We ran DFT (PBEsol) on Ga3AlNAs3 in #6 (+0.5% (001) biaxial strain) and found that its average volume per atom is 19.2 Å^3/atom.

When PdAu4Sn in #12 (under biaxial strain of +2.25% in the (010) plane, other dimensions fixed) is calculated with hybrid DFT (HSE06), the calculated VBM–CBM gap is 0.00 eV.

We ran DFT (r2SCAN) on BaSi6N8O in #44 (remark: without LO-TO splitting) and found that its highest Γ-point phonon frequency is 1157 cm-1.

When Nb2Zr4B3C in #5 is calculated with DFT (r2SCAN), the average volume per atom is 15.7 Å^3/atom.

We ran DFT (PBEsol) on clinopyroxene magnesium metagermanate in #15 and found that its average volume per atom is 10.9 Å^3/atom. Measurements on it find a volume of 10.88 Å³/atom (293 K, diffraction).

When kesterite-type CZGSe is calculated with SevenNet-l3i5 (machine-learned potential), the lowest optical phonon frequency at Γ (imaginary shown as negative) is 55.87 cm-1.

When ThSiSe in I4/mmm is calculated with hybrid DFT (HSE06), the average volume per atom is 23.3 Å^3/atom.

We ran hybrid DFT (HSE06) on Sc2Au2SnGe in P-4m2 (remark: doubtful: it includes the strain energy of another functional's geometry) and found that its energy of mixing ΔE_mix (reference states: ScAuSn and ScAuGe, both in space group F-43m) is 15.34 meV per atom.